Computed values

As$_4$Cd$_2$SiSn (space group I$\bar{4}$2m, tetragonal) by HSE12s -> elastic constant C44 39.31 GPa, Poisson's ratio (Hill average) 0.287, longitudinal speed of sound in a polycrystal 4.397 km/s, transverse speed of sound in a polycrystal 2.402 km/s, elastic Debye temperature 269.2 K
WHfS4 (space group P-6m2) by rVV10 (remark: without LO-TO splitting) -> top optical phonon 392 cm⁻¹
Cd$_3$S$_2$Se (space group P6$_3$mc, hexagonal) by DFT-r2SCAN -> energy of formation -0.80 eV per atom
CdHg3Zn4S8 (space group P3m1) by DFT-r2SCAN -> hole mass (harmonic mean over directions) 0.397 m_e
caesium astatide (space group Pm$\bar{3}$m, cubic) by r²SCANh -> calculated band gap 4.01 eV
VNiIrPt (space group Pmmm) by DFT-HSE06 (remark: doubtful) -> volume 13.5 Å³ per atom
Co3InN (space group Pm-3m) by DFT-PBEsol -> energy of formation -0.13 eV per atom
LiNCO (space group Cmcm) by DFT-PBEsol (remark: without LO-TO splitting) -> top optical phonon 2188 cm⁻¹
GePb$_4$Sn$_3$ (space group P$\bar{4}$3m, cubic) by DFT-HSE06 -> energy of formation 0.19 eV per atom
divanadium trisulfide (space group R$\bar{3}$c, rhombohedral), at p = 4 GPa by GAM -> volume 15.3 Å³ per atom
Y2ScInN4 (space group Cmmm), -3% uniaxial strain along [010] by DFT-r2SCAN -> energy relative to the unstrained cell 10.18 meV/atom, uniaxial stress, positive in tension -8.256 GPa
RbAlF4 (space group P4/mmm) by DFT-PBEsol -> energy of formation -3.34 eV per atom
Al$_3$InSb$_4$ (space group P$\bar{4}$3m, cubic), at p = 2 GPa by DD-PBE0 -> calculated smallest direct gap 1.288 eV
Fe$_2$Ga$_2$S$_5$ (space group P$\bar{3}$m1, trigonal), [11$\bar{2}$0] axis strained uniaxially by +1.2% by r²SCAN+rVV10 (remark: not the ground state; without LO-TO splitting) -> top optical phonon 436 cm⁻¹
Cu$_3$GaSr (space group I4mm, tetragonal) by DFT-PBEsol -> lowest optical phonon at the zone centre (negative if imaginary) 30.05 cm⁻¹
Al$_2$O$_7$Si$_2$ (space group C2/m, monoclinic) by TASK -> mean electron mass 0.45 electron masses
Mg$_2$O$_4$Pt (space group Cmmm, orthorhombic) by DFT-PBEsol -> lowest optical phonon at the zone centre (negative if imaginary) 153.5 cm⁻¹, mean electronic relative permittivity 4.338, mean lattice thermal conductivity at 300 K 24.54 W/(m K), mean lattice thermal conductivity at 300 K with a single isotope of each element 25.11 W/(m K), long-wavelength refractive index (mean over directions) 2.083
AuCsSe$_2$Zn (space group Cmme, orthorhombic), shear strain of +3.38% between the [001] and [100] directions by AM05 -> energy relative to the unstrained cell 1.347 meV/atom, shear stress 0.439 GPa
Be$_2$CdHgSe$_4$ (space group I$\bar{4}$, tetragonal) by GLLB-SC -> mean electron mass 0.17 electron masses
AgAl$_2$SrZn (space group Imm2, orthorhombic) by PET-MAD-S 1.6 (machine-learned potential) -> bulk modulus 55 GPa
CaO$_4$Rb$_2$Th (space group P2/m, monoclinic) by DFT-PBEsol -> lowest optical phonon at the zone centre (negative if imaginary) 52.25 cm⁻¹, mean electronic relative permittivity 3.617, long-wavelength refractive index (mean over directions) 1.902
lead(II) zirconate (space group P2$_1$/m, monoclinic), at p = 12 GPa by DFT-r2SCAN -> volume 12.8 Å³ per atom [observed: PbZrO3 (Pbam) at ambient pressure: volume = 14.25 Å³/atom (300 K, diffraction)]
In3Al2N2P3 (space group R3m), +2.4% uniaxial strain along [1-100] by PET-OMAD-S (machine-learned potential) (remark: without LO-TO splitting) -> top optical phonon 689 cm⁻¹
BaCuLaS$_2$Te (space group Cmcm, orthorhombic) by DFT-r2SCAN -> energy of formation -1.82 eV per atom
Na2HgSiS2Se2 (space group C2) by DFT-PBEsol -> mean electron mass 0.19 electron masses
F$_3$GaRb (space group P$\bar{1}$, triclinic) by DFT-HSE06 -> calculated band gap 6.27 eV
AgBiCaSr (space group F$\bar{4}$3m, cubic) by MACE-MPA-0 (machine-learned potential) -> shear modulus (Hill average) 13.12 GPa, Young's modulus (Hill average) 34.37 GPa, elastic constant C11 52.91 GPa, elastic constant C12 18.82 GPa, elastic constant C44 11.00 GPa, Poisson's ratio (Hill average) 0.310
Cd$_2$MgO$_4$Zn (space group R3m, rhombohedral), shear strain of +1.8% between the [0001] and [11$\bar{2}$0] directions by DFT-PBEsol (remark: doubtful: the gap is so narrow that the bands may be crossed or inverted) -> calculated smallest direct gap 0.131 eV
tungsten triselenide (space group Imma, orthorhombic) by MS0 -> energy of formation 0.04 eV per atom
HI$_2$Nd (space group P6$_3$/mmc, hexagonal) by r²SCAN+SOC (remark: doubtful: the cells may be in different spin or electronic states, so their differences needn't come from the stated change) -> largest spin moment on one atom 2.694 μB, largest orbital moment on one atom, in size 0.617 μB
S$_2$Sc$_2$Te (space group P$\bar{3}$m1, trigonal) by DFT-PBEsol (remark: doubtful) -> static permittivity 25.4
Al$_4$NiPdY$_2$ (space group Amm2, orthorhombic) by DFT-PBEsol -> energy of formation -0.73 eV per atom